Calculated properties

Formula & Symmetry & System & Theory & V/N [Å³/atom] & measured \\
\hline
monoclinic PbMg$_{3}$O$_{8}$B$_{2}$ & P2$_{1}$/c & no spin & r2SCAN+rVV10 & 10.3 & - \\
tetragonal InLaTe & P4/nmm & - & r2SCAN+rVV10 & 30.7 & - \\
β-MoB & Cmcm & - & r2SCAN meta-GGA & 10.3 & MoB (I41/amd): volume 10.23 Å³/atom (diffraction) \\
triclinic GdKI$_{4}$ & P$\bar{1}$ & - & r2SCAN meta-GGA & 41.9 & - \\
orthorhombic Al$_{6}$Ni$_{9}$Si$_{10}$ & Imm2 & - & r2SCAN meta-GGA & 13.1 & - \\
monoclinic GaPO$_{4}$ & P2$_{1}$/c & - & HSE06 hybrid DFT & 16.0 & GaPO4 (P3121): volume 12.60 Å³/atom (173 K, diffraction) \\
orthorhombic Nb$_{2}$TiBa$_{2}$Cs$_{2}$O$_{10}$ & Amm2 & - & r2SCAN meta-GGA & 15.7 & - \\
orthorhombic ZnY$_{3}$ & Pnma & - & r2SCAN meta-GGA & 28.7 & - \\
rhombohedral W$_{6}$ZnO$_{12}$ & R$\bar{3}$ & - & r2SCAN meta-GGA & 12.0 & - \\
trigonal Pb$_{3}$Rh$_{8}$Sc$_{6}$ & P$\bar{3}$m1 & - & r2SCAN meta-GGA & 17.9 & - \\
Ta3IrGe2C & Fd-3m & - & r2SCAN meta-GGA & 14.3 & - \\
tetragonal GeTe & I4/mmm & - & DFT (PBEsol) & 27.9 & GeTe (Fm-3m): volume 27.16 Å³/atom (diffraction) \\